Simulation summary

With r²SCAN+rVV10, we obtain for orthorhombic Tl3NaFr2Cl6 (#38) a calculated smallest direct gap of 3.299 eV.
Calculations on orthorhombic ordered Si0.5Ge0.125Sn0.375 (#25) (under an applied pressure of 0.5 GPa) with DFT (r2SCAN) (remark: doubtful: the gap is so narrow that the bands may be crossed or inverted) yield a calculated smallest direct gap of 0.201 eV.
Calculations on tetragonal AlMg2NaS4 (#121) (+2.4% equibiaxial strain in (100)) with DSH yield a calculated smallest direct gap of 5.492 eV.
With hybrid DFT (HSE06), we obtain for rhombohedral ordered Cd0.8Zn0.2Se0.4Te0.6 (#160) a calculated smallest direct gap of 0.958 eV and a hole mass (harmonic mean over directions) of 0.263 m_e.
Calculations on CaMg2As2O8 (P-3) (on the lattice of CaMg2P2O8) with DFT (r2SCAN) yield a calculated smallest direct gap of 4.842 eV.
Calculations on monoclinic HgCs2Po2 (#12) with B1WC yield a calculated smallest direct gap of 1.888 eV.
Measurements on GaP0.4As0.6 (alloy, F-43m) at ambient pressure find a band gap of 1.91 eV (300 K). Calculations on monoclinic ordered GaP0.4As0.6 (#8) (under an applied pressure of 6 GPa) with DFT (r2SCAN) yield a calculated smallest direct gap of 1.931 eV.
With hybrid DFT (HSE06), we obtain for monoclinic ordered Ge0.625Si0.375 (#6) a calculated smallest direct gap of 0.848 eV.
Calculations on tetragonal Sr2Ba2P2O (#139) with GW (G₀W₀@r²SCAN) yield a calculated smallest direct gap of 1.492 eV.
In experiments on SnS (Pnma) at ambient pressure, the smallest direct gap is 1.23 eV (20 K, photoreflectance). With DFT (r2SCAN), we obtain for orthorhombic tin(II) sulfide (#62) (under an applied pressure of 4.5 GPa) a calculated smallest direct gap of 0.964 eV.
With DD-r²SCANH, we obtain for tetragonal HfBa2S2Se2 (#139) (+1.2% equibiaxial strain in (001)) a calculated smallest direct gap of 1.862 eV.
Calculations on orthorhombic C4N6 (#64) (under an applied pressure of 4 GPa) with CAM-B3LYP yield a calculated smallest direct gap of 6.083 eV.
Calculations on CsInSe2 (C2/c) with hybrid DFT (HSE06) yield a calculated smallest direct gap of 2.971 eV.
With LC-ωPBE, we obtain for monoclinic Cd4Mg2TeSSe4 (#12) (-2.25% equibiaxial strain in (001)) (remark: doubtful) a calculated smallest direct gap of 4.853 eV.
With hybrid DFT (HSE06), we obtain for monoclinic ordered YAgSe1.5S0.5 (#8) (under an applied pressure of 8 GPa) a calculated smallest direct gap of 2.321 eV.
Calculations on rhombohedral ordered Si0.5Ge0.5 (#166) with SCAN yield a calculated smallest direct gap of 0.720 eV.
Calculations on cubic CaSrGe (#216) (in the unit cell of SrCaSi) with hybrid DFT (HSE06) yield a calculated smallest direct gap of 0.908 eV.
Calculations on beta-lead(IV) oxide (-1.2% equibiaxial strain in (100)) with HSE12s yield a calculated smallest direct gap of 1.208 eV, an energy relative to the unstrained cell of 2.473 meV/atom and a mean in-plane stress, positive in tension of -2.459 GPa.
Experiment gives InGaO3 (β-Ga2O3 type, C2/m) a band gap of 3.3 eV (approximate). Calculations on hexagonal InGaO3 (P63/mmc) with HISS yield a calculated smallest direct gap of 4.598 eV.
With DFT (r2SCAN), we obtain for AlSnTe3 (P-31m) (+1% biaxial strain in the (0001) plane) a calculated smallest direct gap of 1.002 eV.
In experiments on SnSe2 (CdI2 type (C6), P-3m1) at ambient pressure, the smallest direct gap is 1.62 eV (direct transition, optical absorption). With HSE06+D3(BJ), we obtain for CdI2-type tin(IV) selenide (under an applied pressure of 2 GPa) a calculated smallest direct gap of 1.779 eV.
With hybrid DFT (HSE06), we obtain for cubic ordered Mg0.75Zn0.25O (#221) (uniaxial [111] strain of -4.5%, laterally clamped) a calculated smallest direct gap of 5.513 eV.
As measured, unstrained ZnSiP2 (I-42d) has a smallest direct gap of 3.03 eV (80 K, thermoreflection). With DD-RSH-CAM, we obtain for chalcopyrite zinc silicon phosphide (+1.5% biaxial strain parallel to (001), zero out-of-plane strain) a calculated smallest direct gap of 1.921 eV.
With rMS-RPBEl, we obtain for tetragonal ordered LiGa0.5Al0.5Se2 (#121) a calculated smallest direct gap of 2.060 eV.